According to r2SCAN+rVV10, ordered Zn0.5Hg0.5S in P21/m has a conduction-band effective mass of 0.19 m0.

According to PET-OMAD-S (machine-learned potential), Sc4Sb2PS in P4/mmm has an enthalpy of formation of -1.29 eV atom⁻¹.

According to r2SCAN, ZrPtSe2Te2 in P-3m1 has an electronic density of states near the Fermi level (within about 0.2 eV) of 0.268 states/eV per atom.

At the r2SCAN+rVV10 level, Ge2ZnO2Cl2 in C2/m (remark: doubtful: two programs disagree under rev-vdW-DF2) shows an a of 11.74 angstrom.

According to WC, Sn4SSe2Te in I-4m2 (remark: doubtful: it includes the strain energy of another functional's geometry) has an enthalpy of formation of -0.37 eV atom⁻¹.

At the r2SCAN level, Zn3Hg4STe6 in R3m shows a cell volume per atom of 31.1 Å3/atom.

At the LDA level, Al4NP2As in Pm (remark: doubtful: it includes the strain energy of another functional's geometry) shows an enthalpy of formation of -0.66 eV atom⁻¹.

According to PET-MAD-S 1.6 (machine-learned potential), Pt2Al in Pnma (ε_biax = -2.4% in the (010) plane) has a strain energy per atom of 13.08 meV per atom and an average in-plane stress (tensile positive) of -6.377 GPa.

At the r2SCAN+D3(BJ) level, SnH2F2 in C2/c (under an applied pressure of 1 GPa) (remark: doubtful) shows a m_h* (harmonic average over directions) of 0.882 m0.

According to LDA, C14H24Sn2 in C2/m has a computed minimum direct band gap of 4.458 eV.

According to PET-OMAD-S (machine-learned potential), ordered Sn0.5Ge0.5S in R-3m has a second-order elastic constant C44 of 51.93 GPa, an isotropic Poisson ratio (VRH) of 0.301, a polycrystalline P-wave velocity of 4.501 km s⁻¹, a speed of sound (shear waves, polycrystal) of 2.402 km s⁻¹ and a Debye temperature from elastic constants of 288.6 K.

According to SevenNet-l3i5 (machine-learned potential), Pd2AuIn4 in C2/m has a bulk modulus of 73 GPa.

At the r2SCAN level, SbAlPAs in I41md shows an enthalpy of formation of -0.03 eV atom⁻¹.

According to HSE06, Sc5Co4Ge in P4/mmm has an enthalpy of formation of -0.57 eV atom⁻¹.

According to r2SCAN, CoNiV4Se8 in P-1 (under an applied pressure of 10 GPa) has an a of 6.426 angstrom, a unit cell dimension b of 6.583 angstrom, a c-axis lattice parameter of 6.633 angstrom, a ρ of 7.251 g/cm³, an average distance from each atom to its closest neighbor of 2.377 angstrom and a smallest first-neighbour distance of nickel of 2.375 angstrom.

According to HSE06, HfTaV2O6 in R3 (under an applied pressure of 10 GPa) has a computed VBM–CBM gap of 0.00 eV.

According to HSE06, Na4TeO5 in I4 has an enthalpy of formation of -1.51 eV atom⁻¹.

According to mBEEF, MoSn2S2Se4 in P3m1 (under an applied pressure of 3 GPa) has an electronic density of states near the Fermi level (within about 0.2 eV) of 0.159 states/eV per atom.

At the PBEsol level, Nb4Cu3Rh in Pmmm shows a Debye temperature from elastic constants of 351.3 K.

At the LDA level, hcp Ni in P63/mmc (-1% biaxial strain in the (10-10) plane) shows a cell volume per atom of 10.0 Å3/atom. In the lab, unstrained Ni (Fm-3m) shows a volume of 10.94 Å³/atom (diffraction).

At the HSE06 level, SiO2 in P21/c (ε_biax = -1% in the (001) plane) shows a computed minimum direct band gap of 7.530 eV. Experimentally, unstrained SiO2 (P42/mnm) has an optical gap of 8.75 eV (single crystal, 290 K, optical absorption threshold).

According to HSE06, ScPd2Cd in Fm-3m has an enthalpy of formation of -0.87 eV atom⁻¹.

At the BEEF-vdW level, LiMnAu2 in Fm-3m (spins parallel) shows a net magnetization of 1.08 μ_B/atom.

According to BLYP+D3, cubic inverse perovskite Ca3GeO (ε_biax = +1% in the (001) plane) has a computed VBM–CBM gap of 0.00 eV. In the lab, unstrained Ca3GeO (Imma) shows a band gap of 0.8 eV (powder, diffuse reflectance).